MgInAlO4 (R3m), -1% uniaxial strain along [1-100] by HSE06+D4 -> calculated smallest direct gap 4.286 eV
KScTi<sub>2</sub>O<sub>6</sub> (I-42m) by PW91 -> calculated smallest direct gap 2.082 eV
ordered Sn<sub>0.25</sub>Si<sub>0.75</sub>O<sub>2</sub> (Cmmm) by HSEsol -> calculated smallest direct gap 5.303 eV
anatase TiO2 (I41/amd) by GW (G0W0@PBE) -> calculated smallest direct gap 3.928 eV; vs experiment: smallest direct gap = 3.98 eV (anatase, experiment quoted from earlier work)
ordered Ge<sub>0.5</sub>Si<sub>0.5</sub>O<sub>2</sub> (I-4), +1% uniaxial strain along [001] by HSE06@PBE -> calculated smallest direct gap 6.753 eV
Ba2CaWO6 (I4/m) by revPBE -> calculated smallest direct gap 3.097 eV; vs experiment: band gap = 3.6 eV (powder, diffuse reflectance)
BaPbZr<sub>2</sub>O<sub>6</sub> (P4/mmm), +1% biaxial strain in the (001) plane by LDA -> calculated smallest direct gap 3.446 eV
Mg<sub>3</sub>GaAlO<sub>6</sub> (R3m) by PBE0 -> calculated smallest direct gap 5.562 eV
PbTiO3 (Amm2) by WC -> calculated smallest direct gap 2.277 eV
ordered Sc<sub>0.5</sub>Al<sub>0.5</sub>N (C2/m), -2% uniaxial strain along [001] by GGA-PBE -> calculated smallest direct gap 1.608 eV
InP, -2% biaxial strain in the (001) plane by HSE06 -> calculated smallest direct gap 1.367 eV; vs experiment: unstrained InP (sphalerite, F-43m): band gap = 1.3 eV
Pb<sub>2</sub>ZrSnO<sub>6</sub> (Cm) by HSE06 -> calculated smallest direct gap 3.541 eV